Computed values

Compound  Space group  Case  Theory  Remark  Result  experimental value
TaTe4  P4/mcc  -  PBEsol  -  volume per atom 28.8 Å3/atom  TaTe4 (P4cc): volume 28.89 Å³/atom (diffraction)
δ-tantalum nitride  -  -  rSCAN  doubtful  density of states N(E) averaged over approximately E<sub>F</sub> ± 0.2 eV 0.370 states/eV per atom  -
TiWMo2Se6Te2  #8  under biaxial strain of -1% in the (100) plane  optB88-vdW  -  calculated band gap 0.00 eV  -
orthorhombic lithium thiogallate  Pca2<sub>1</sub>, #29  -  PBE  doubtful  harmonic average of the effective mass of holes over crystal directions 0.849 m0  -
Mo2Cu  Fm-3m  -  MACE-MPA-0 (machine-learned potential)  -  volume per atom 16.2 Å3/atom  -
fluorite-type silica  -  -  PBEsol  -  structural energy difference relative to the C2221 form 1121 meV/atom  -
RbKAs2F12  P-1  -1.6% biaxial strain in the (001) plane  MACE-MPA-0 (machine-learned potential)  -  E<sub>strained</sub> − E<sub>unstrained</sub> 0.559 meV/atom; half-trace of the in-plane stress tensor (compression negative) -0.376 GPa  -
W6MoN7  P-6m2  +3% biaxial strain in the (11-20) plane, other dimensions held  PBE  -  density of states N(E) averaged over approximately E<sub>F</sub> ± 0.4 eV 0.559 states/eV per atom  -
Y2ScAlO6  P-6m2  on the lattice of La2ScAlO6  AM05  -  conduction-band effective mass 1.04 m0  -
monoclinic Cd<sub>3</sub>ZnSe<sub>2</sub>Te<sub>2</sub>  Cm, #8  [001] axis strained uniaxially by -3%  Stillinger-Weber (force field)  -  E<sub>strained</sub> − E<sub>unstrained</sub> 5.616 meV/atom; tension-positive uniaxial stress -2.022 GPa  -
hexagonal TiPBr  P-6m2, #187  ε<sub>biax</sub> = +0.75% in the (0001) plane  vdW-DF2  -  E<sub>strained</sub> − E<sub>unstrained</sub> 1.162 meV/atom; half-trace of the in-plane stress tensor (compression negative) 0.937 GPa  -
Sr2TiRuO6  P4/mmm  at 4.5 GPa  TPSS  -  net magnetic moment μ 0.11 μB per atom  -
GeIn2S2Te2  R3m  at 1.5 GPa  rVV10  -  density of states N(E) averaged over approximately E<sub>F</sub> ± 0.2 eV 0.569 states/eV per atom  -
orthorhombic TlInTi<sub>2</sub>S<sub>6</sub>  Pmm2, #25  -  PBEsol  -  ΔE<sub>f</sub> -0.76 eV per atom  -
Pb2Si2CGe3  Pm  -  PBE+D3  -  volume per atom 23.5 Å3/atom  -
triclinic InGa<sub>3</sub>Al<sub>2</sub>P<sub>2</sub>As<sub>4</sub>  P1, #1  [100] axis strained uniaxially by -2%  PBEsol  -  calculated band gap 0.98 eV  -
tetragonal CaAl<sub>2</sub>ZrO<sub>6</sub>  P4/mmm, #123  -  PBEsol  -  harmonic average of the effective mass of holes over crystal directions 0.761 m0  -
orthorhombic ordered Ge<sub>0.25</sub>Si<sub>0.75</sub>  Imm2, #44  -  PBEsol  -  calculated band gap 0.27 eV  -
hexagonal ScCdSi  P-6m2, #187  -  r2SCAN  -  volume per atom 18.8 Å3/atom  -
InAl3O6  Cm  -  HSE06@PBE  -  calculated band gap 4.22 eV  -
rhombohedral ordered Sc<sub>0.75</sub>In<sub>0.25</sub>N  R-3m, #166  -  LDA (VWN)  -  calculated band gap 0.56 eV  -
hexagonal TiMoS<sub>2</sub>Te<sub>2</sub>  P-6m2, #187  -  PBE+D3(BJ)  -  unit cell dimension a 3.401 Å; unit-cell edge length c 12.41 Å; theoretical density 6.184 g cm⁻³; average nearest-neighbor distance 2.579 Å; shortest S–neighbor distance in the first coordination shell 2.453 Å; longest S bond length in the first coordination shell 2.453 Å  -
Mn7CoO12  R-3  -  r2SCAN  -  net magnetic moment μ 1.47 μB per atom  -
trigonal Hg<sub>3</sub>S<sub>2</sub>Se  P3m1, #156  external pressure of 4 GPa  PBE  -  unit cell dimension a 4.199 Å; unit-cell edge length c 10.32 Å; theoretical density 7.847 g cm⁻³; average nearest-neighbor distance 2.554 Å; shortest Hg–neighbor distance in the first coordination shell 2.525 Å; longest Hg bond length in the first coordination shell 2.645 Å  -
trigonal Li<sub>2</sub>HfN<sub>2</sub>  P-3m1, #164  -  GW (G₀W₀@PBE)  -  calculated band gap 2.72 eV  -
tetragonal Li<sub>4</sub>Mn<sub>4</sub>PAs<sub>3</sub>  P4mm, #99  -  PBEsol  doubtful  density of states N(E) averaged over approximately E<sub>F</sub> ± 0.4 eV 0.489 states/eV per atom  -
gallium telluride  -  2D slab, +1% in-plane biaxial strain  rSCAN  -  electron affinity 3.79 eV  -
cubic IrIn  Pm-3m, #221  -  r2SCAN  -  density of states N(E) averaged over approximately E<sub>F</sub> ± 0.2 eV 0.567 states/eV per atom; ⟨v<sub>F</sub>⟩ 3.173 10⁵ m/s  -
orthorhombic Ni<sub>3</sub>Zn<sub>3</sub>GaSb  Amm2, #38  external pressure of 4 GPa  LAK  -  density of states N(E) averaged over approximately E<sub>F</sub> ± 0.2 eV 0.369 states/eV per atom  -
CuPt-ordered In<sub>0.5</sub>Ga<sub>0.5</sub>As  R3m, #160  ε<sub>biax</sub> = -2% in the (0001) plane  PBEsol  -  lattice strain Δd/d<sub>0</sub> of the (0001) planes 1.115 %  -
Cs2Sr2BrCl5  I4/mmm  -  SevenNet-0 (machine-learned potential)  -  bulk modulus B 20 GPa  -
monoclinic ordered SnS<sub>0.25</sub>Se<sub>1.75</sub>  Pm, #6  -  r2SCAN+D3(BJ)  -  volume per atom 25.9 Å3/atom  -